{"formula": "YSc3P4", "sg": "Pm-3m", "xc": "DFT (r2SCAN)", "ρ [g cm⁻³]": 3.615, "⟨d_NN⟩ [angstrom]": 2.713, "cell length a [angstrom]": 5.426, "average distance between Sc and its 6 nearest neighbours [angstrom]": 2.713, "average distance between Y and its 6 nearest neighbours [angstrom]": 2.713}
{"formula": "Sr2CaSbBr3", "sg": "P4/mmm", "xc": "PET-OMAD-S (machine-learned potential)", "C44 [GPa]": 11.30, "polycrystalline Poisson's ratio ν (Hill average)": 0.254, "polycrystalline longitudinal sound velocity [km/s]": 3.665, "isotropic aggregate V_S [km/s]": 2.105, "elastic Debye temperature θ_D [K]": 212.9}
{"formula": "TiTaC", "sg": "R3m", "xc": "SevenNet-l3i5 (machine-learned potential)", "Voigt–Reuss–Hill shear modulus [GPa]": 59.81, "E_VRH [GPa]": 159.2, "C11 [GPa]": 287.9, "C12 [GPa]": 125.3, "C13 [GPa]": 97.20, "C33 [GPa]": 220.4}
{"formula": "half-Heusler ZrRuTe", "case": "+0.8% uniaxial deformation along [111]", "xc": "PET-OMat-S (machine-learned potential)", "strain-induced change in total energy [meV/atom]": 0.830, "σ (uniaxial, tension positive) [GPa]": 1.506}
{"formula": "Ta2V2Si4Sb3P", "sg": "I4mm", "xc": "DFT (r2SCAN)", "E_form [eV/atom]": -0.30}
{"formula": "stannite Cu2HgGeS4", "sg": "I-42m", "xc": "DFT (PBEsol)", "E_form [eV/atom]": -0.34}
{"formula": "PtLiZn", "sg": "I4mm", "xc": "r2SCAN-L", "cell volume per atom [Å3/atom]": 13.8}
{"formula": "MgBe3Te4", "sg": "P-43m", "xc": "DFT (LDA)", "cell volume per atom [Å3/atom]": 24.2}
{"formula": "In4PSb3", "sg": "P3m1", "xc": "hybrid DFT (HSE06)", "density of states within about 0.2 eV of the Fermi energy [states/eV per atom]": 0.024}
{"formula": "SrAu2O2", "sg": "I4_1/amd", "xc": "MACE-MPA-0 (machine-learned potential)", "C11 [GPa]": 91.73, "C12 [GPa]": 22.92, "C13 [GPa]": 46.36, "C33 [GPa]": 147.6, "C44 [GPa]": -33.02, "highest Gamma-point phonon wavenumber of the calculated cell [cm-1]": 506.4}
{"formula": "Sc5Co4Ni", "sg": "P4/mmm", "case": "+1.6% uniaxial deformation along [100]", "xc": "DFT (r2SCAN)", "remark": "without LO-TO splitting", "highest optical phonon frequency at Γ [cm-1]": 304}
{"formula": "PdAuNiSn2", "sg": "P3m1", "xc": "LDA (VWN)", "theoretical energy gap [eV]": 0.00}
{"formula": "Ga2AlP2As", "sg": "Imm2", "xc": "evGW0@r2SCAN", "theoretical lowest direct bandgap [eV]": 2.551}
{"formula": "Ru3As2", "sg": "P-3m1", "xc": "DFT (PBEsol)", "cell length a [angstrom]": 3.963, "cell parameter along the c axis [angstrom]": 5.507, "ρ [g cm⁻³]": 10.04, "⟨d_NN⟩ [angstrom]": 2.417}
{"formula": "Nb2TiSiC4", "sg": "P3m1", "xc": "hybrid DFT (HSE06)", "Voigt–Reuss–Hill shear modulus [GPa]": 56.36, "E_VRH [GPa]": 154.5, "C11 [GPa]": 307.1, "C12 [GPa]": 141.8, "C13 [GPa]": 173.9, "C33 [GPa]": 217.5}
{"formula": "RbKLi2Se2", "sg": "P4mm", "case": "-1.5% biaxial strain in the (110) plane", "xc": "r2SCAN+D3(BJ)", "static relative permittivity": 7.4}
{"formula": "MgSe", "sg": "P4_2/mnm", "xc": "r2SCAN+D3(BJ)", "remark": "without LO-TO splitting", "highest optical phonon frequency at Γ [cm-1]": 321}
{"formula": "A-type Y2O3", "case": "+2.25% uniaxial deformation along [1-100]", "xc": "M06-SX", "theoretical energy gap [eV]": 6.10, "experiment": "unstrained Y2O3 (bixbyite, Ia-3): band gap 5.5 eV"}
{"formula": "Ge3SnO8", "sg": "Pmmm", "xc": "DFT (PBEsol)", "theoretical energy gap [eV]": 1.06}
{"formula": "Al2B3N5", "sg": "R3m", "case": "at 5 GPa", "xc": "LAK", "theoretical lowest direct bandgap [eV]": 4.823}
{"formula": "KLiSnS2", "sg": "C2/m", "xc": "DFT (PBEsol)", "elastic Debye temperature θ_D [K]": 167.0}
{"formula": "YAlO2S", "sg": "P4mm", "case": "keeping the BiAlO2S lattice", "xc": "DFT (LDA)", "lowest q = 0 optical phonon frequency ν_opt (minus sign if imaginary) [cm-1]": 185.3}
{"formula": "Li5NBr2", "sg": "Immm", "case": "at 4 GPa", "xc": "DFT (PBEsol)", "static relative permittivity": 7.0}
{"formula": "Y2ScRh3Ni6", "sg": "C2/m", "xc": "DFT (r2SCAN)", "cell volume per atom [Å3/atom]": 14.4}
{"formula": "Ti6IrSb", "sg": "Pm-3", "xc": "DFT (r2SCAN)", "cell volume per atom [Å3/atom]": 16.5}
{"formula": "Cs2TlVSe4", "sg": "I-42m", "xc": "DFT (r2SCAN)", "remark": "without LO-TO splitting", "highest optical phonon frequency at Γ [cm-1]": 380}
{"formula": "LaOs2Al2B", "sg": "P4/mmm", "xc": "optB88-vdW", "density of states within about 0.2 eV of the Fermi energy [states/eV per atom]": 0.358}
{"formula": "LaPd2Ga3", "sg": "P6/mmm", "xc": "DFT (PBEsol)", "c-axis resistivity–mean free path product [10⁻¹⁶ Ω m²]": 16.23}
{"formula": "InGa3P3Sb", "sg": "Pm", "case": "under +6.75% shear between [010] and [100]", "xc": "MACE-MPA-0 (machine-learned potential)", "lowest q = 0 optical phonon frequency ν_opt (minus sign if imaginary) [cm-1]": 49.98}
{"formula": "HfFe5S6", "sg": "P-31m", "xc": "optPBE-vdW", "remark": "not the ground state", "cell volume per atom [Å3/atom]": 14.2}
{"formula": "Cs2TiF4Cl2", "sg": "C2/m", "case": "at 1 GPa", "xc": "DFT (r2SCAN)", "lowest q = 0 optical phonon frequency ν_opt (minus sign if imaginary) [cm-1]": 36.44}
{"formula": "Bi2TaNbO8", "sg": "C2", "xc": "DFT (r2SCAN)", "average distance between Nb and its 4 nearest neighbours [angstrom]": 1.913, "average distance between Ta and its 4 nearest neighbours [angstrom]": 1.922}